Simulation summary

At the SCAN level, CsTaCl6 (F-43m) shows a mean atomic volume of 33.3 Å³/atom. According to PBEsol, Pd4Ag2Au3 (Immm) has a mean atomic volume of 15.7 Å³/atom. According to PBEsol, Mo4CrAlN2 (P-6m2) has a mean atomic volume of 12.3 Å³/atom. At the WC level, MnGa2Al6 (P-62m) shows a mean atomic volume of 15.7 Å³/atom. At the HSE12s level, EuC2 (C2/c) shows a mean atomic volume of 18.8 Å³/atom. According to EAM (force field), Ta6WMo (I4/mmm) has a mean atomic volume of 17.3 Å³/atom. At the HSE06 level, TlSnSbBr6 (P312) shows a mean atomic volume of 39.4 Å³/atom. According to r2SCAN, Be2HgZnTeSe3 (Cm) has a mean atomic volume of 22.9 Å³/atom. At the PBEsol level, LiAg2TlSe2 (P-3m1) shows a mean atomic volume of 21.8 Å³/atom. According to PBEsol, Cr3Nb4N7 (R-3m) (at 6 GPa) has a mean atomic volume of 9.5 Å³/atom. At the r²SCAN+D3(BJ) level, Ti5S4Se6 (C2/m) shows a mean atomic volume of 20.7 Å³/atom. According to HSE06, TiNi5 (Cmmm) (biaxially strained by +0.75% in the (001) plane) has a mean atomic volume of 11.1 Å³/atom. At the PET-OMat-S (machine-learned potential) level, MnAu8Cu2 (C2/m) shows a mean atomic volume of 16.6 Å³/atom. When unstrained C4H5NO4S (P-1) is measured, the volume is 10.29 Å³/atom (150 K, diffraction). At the r²SCAN+D3(BJ) level, C4H5NO4S (P-1) (biaxially strained by +2% in the (100) plane) shows a mean atomic volume of 10.0 Å³/atom. At the SevenNet-l3i5 (machine-learned potential) level, WRu4NiAl2 (R-3m) shows a mean atomic volume of 13.7 Å³/atom. According to Stillinger-Weber (force field), Cd3HgS2Se2 (R3m) (biaxially strained by -0.8% in the (11-20) plane) has a mean atomic volume of 26.0 Å³/atom. According to r2SCAN, CsTaF6 (R-3m) has a mean atomic volume of 18.9 Å³/atom. At the r2SCAN level, CuAl2-type FeGe2 (under uniaxial strain of +2% in the [100] direction) shows a mean atomic volume of 14.6 Å³/atom. According to r²SCAN+rVV10, AlBN2 (P3m1) has a mean atomic volume of 12.2 Å³/atom. At the PET-OMat-S+D3(BJ) (machine-learned potential) level, AuCoCl3 (Cmc21) shows a mean atomic volume of 22.6 Å³/atom. As measured, NpRu2Si2 (I4/mmm) has a volume of 16.33 Å³/atom (diffraction). According to MACE-MPA-0 (machine-learned potential), NpRu2Si2 (I4/mmm) has a mean atomic volume of 16.8 Å³/atom. At the PBEsol level, GaAlBi2 (Pmm2) (biaxially strained by -3% in the (001) plane) shows a mean atomic volume of 31.0 Å³/atom. According to TM, CuAuInSn2 (P3m1) has a mean atomic volume of 21.7 Å³/atom. Experiment gives MgH2 (P42/mnm) a volume of 10.27 Å³/atom (diffraction). According to PET-OMAD-S (machine-learned potential), MgH2 (Fm-3m) has a mean atomic volume of 8.8 Å³/atom.